{"compound": "ScBaSi", "space_group": "P4/nmm, No. 129", "system": "(101) surface, 8.0 Å film", "method": "DFT-LDA", "E_vac − E_F [eV]": 3.59}
{"compound": "PtRh₅", "space_group": "P4/mmm, No. 123", "system": "(110) surface, 7.6 Å film", "method": "MS0", "mean density of states in a window of roughly ±0.2 eV centred on E_F [states/eV per atom]": 1.784}
{"compound": "YSi₂", "space_group": "P6/mmm, No. 191", "system": "Bi_{Si} center, 1 in 16", "method": "r2SCAN meta-GGA", "remark": "doubtful", "substitution energy E_sub [eV]": 1.90}
{"compound": "Pb2Ti4O9F2", "space_group": "C2/m", "system": "neutral O vacancy (site 4 of 5), 34-atom cell", "measured": "undoped Pb2Ti4O9F2 (C2/m): optical gap = 3.0 eV (at an unstated temperature, by diffuse reflectance spectroscopy)", "method": "HSE06 hybrid DFT", "computed maximum bandgap in the neighbourhood of the Fermi energy [eV]": 2.386, "computed electronic gap between occupied and empty levels [eV]": 1.035}
{"compound": "CoPtB2", "space_group": "C2/m", "method": "DFT (PBEsol)", "bulk modulus [GPa]": 301}
{"compound": "GaMo₂C MAX phase", "system": "Pt_{Mo} center, 1 in 16", "method": "TM", "mean density of states in a window of roughly ±0.4 eV centred on E_F [states/eV per atom]": 0.561}
{"compound": "SnMgO₂", "space_group": "Ama2, No. 40", "system": "(010) surface, 9.3 Å film", "method": "SevenNet-l3i5 (machine-learned potential)", "specific surface energy [J/m2]": 0.69}
{"compound": "orthorhombic LaTiO3", "space_group": "Pnma", "system": "Mn substituting for Ti, 1 in 8", "method": "HISS", "total spin moment per cell [μB]": 3, "largest local magnetic moment (spin contribution) [μB]": 4.360}